First-principles data

| compound | symmetry | case | experiment | method | remark | result |
|---|---|---|---|---|---|---|
| wurtzite aluminum nitride | - | - | bulk modulus = 220 GPa (wurtzite) | r²SCAN+rVV10 | - | incompressibility 212 GPa |
| fluorite-type strontium chloride | - | - | cohesive energy = 4.23 eV per atom (heats of formation) | r²SCAN+rVV10 | - | cohesive energy (Ec) 4.45 eV per atom |
| C14 ScFe2 | P6_3/mmc | - | - | r²SCAN+D4 | - | m_spin(Sc) 0.72 μB; m_spin(Fe) 2.46 μB |
| Cs2CdSn3Se8 | P212121 | - | - | GGA-PBEsol | - | E_form -0.63 eV per atom |
| α-sodium hexafluoroaluminate | - | - | volume = 11.74 Å³/atom (diffraction) | optB86b-vdW | - | V/N 11.8 Å³/atom |
| rock-salt LaTe | Fm-3m | - | bulk modulus = 55 GPa | PET-OMat, Reuss's bound at 300 K, on a structure that the potential relaxed and DFT didn't | - | incompressibility 51 GPa |
| GdB6 | Pm-3m | - | bulk modulus = 190 GPa (single crystal, 298 K, X-ray compression) | rVV10 | - | incompressibility 169 GPa |
| BaFe12O19 | P63/mmc | - | ordered moment = 4.27 μB (single crystal, for Fe, 4 K, single-crystal neutron diffraction) | revPBE | - | m_spin(Fe) 3.62 μB; m_spin(O) 0.41 μB |
| B2 rhodium aluminide | - | - | formation enthalpy = -212.7 kJ/mol (powder, direct synthesis calorimetry) | r²SCAN | - | E_form -1.16 eV per atom |
| perovskite terbium scandate | - | - | - | GGA-PBE | - | E_form -3.52 eV per atom |
| BaIrO3 | Pm-3m | - | BaIrO3 (3C): Debye temperature = 335 K (calorimetric, low-temperature specific heat) | vdW-DF3-opt2 | - | speed of sound for longitudinal waves 5.32 km/s; transverse sound speed cT 2.72 km/s; T_Debye 385 K |
| chromia | R-3c | - | - | PBE+D3 | the highest polar mode's | zone-centre transverse optical phonon frequency 608 cm⁻¹ |
| Cs2 Hg1 S8 Sn3 | P2_12_12_1 | - | band gap = 2.72 eV (orthorhombic) | r²SCAN, corrected for spin-orbit coupling | - | calculated direct band gap 2.15 eV |
| bismuth niobate | Pnna | lattice parameters and atomic positions from r2SCAN+rVV10 | - | r²SCAN | of the electrons alone, at long wavelengths | refraction index 2.38; birefringence 0.0923 |
| CaC2-type barium peroxide | - | - | formation enthalpy = -634.3 kJ/mol (single crystal, 298 K) | PBE+D3 | - | E_form -1.99 eV per atom |
| chromium aluminum carbide MAX phase | - | - | bulk modulus = 138 GPa (polycrystal, ultrasonic speeds of sound) | LAK | - | incompressibility 134 GPa |
| geikielite (magnesium titanate) | R-3 | - | band gap = 3.7 eV (298 K) | HSE06+D3 | - | calculated direct band gap 5.45 eV |
| α-manganese(II,III) oxide | - | - | - | vdW-DF-cx | - | calculated bandgap 0.73 eV |
| calciotantite (CaTa4O11) | - | - | volume = 12.81 Å³/atom (diffraction) | vdW-DF2 | - | V/N 13.7 Å³/atom |
| Ge2 Na2 Se6 Zn1 | I4/mcm | - | volume = 25.62 Å³/atom (293 K, diffraction) | OFR2 | - | V/N 25.3 Å³/atom |
| ZrGeO4 | I41/a | - | - | PBE+D3 | - | calculated direct band gap 4.00 eV |
| D022 tantalum trialuminide | I4/mmm | - | formation enthalpy = -95.3 kJ/mol (298 K, Knudsen effusion mass spectrometry) | r²SCAN+D4 | - | E_form -0.37 eV per atom |
| Cs1 S2 Sb1 | P2_1/c | - | - | r²SCAN+D3 | - | E_form -0.89 eV per atom |
| cubic cobalt(II,III) oxide | - | - | - | PBE0 | the highest of several | Γ-point LO phonon wavenumber 747 cm⁻¹ |
| chromium gallium carbide | P6_3/mmc | - | - | SCAN | - | E_form -0.08 eV per atom |
| 2-manganese tetraphosphide | P-1 | - | - | MS2 | - | m_spin(Mn) 0.00 μB |
| double perovskite Ca2InNbO6 | - | - | - | GGA-PBEsol | of the electrons alone, at long wavelengths | refraction index 2.20; birefringence 0.0333 |
| cobalt titanate | R-3 | - | - | r²SCAN+rVV10 | in its own antiferromagnetic order | magnetic moment per atom 0.00 μ_B/atom |
| chalcopyrite AgAlS2 | I-42d | on the r2SCAN structure | band gap = 3.13 eV (chalcopyrite) | r²SCAN with independent particles and HSE06's gap, where absorption reaches 1 per μm | - | calculated Eg,opt 3.35 eV |
| Rb3Ta2AsS11 | Cc | - | - | r²SCAN | - | E_form -1.00 eV per atom |
| zinc manganite | I4_1/amd | - | a = 5.72, c = 9.245 Å (hetaerolite) | PBE+U | - | unit-cell parameter a 5.789 Å; lattice constant c 9.458 Å |
| monoclinic tungsten dioxide | P2_1/c | - | a = 4.86, c = 2.77 Å (distorted rutile, rutile-type tetragonal cell of distorted structure, on the paper's own axes) | AM05 | - | unit-cell parameter a 5.566 Å; unit-cell edge length b 4.896 Å; lattice constant c 5.654 Å; lattice angle β 120.95 deg |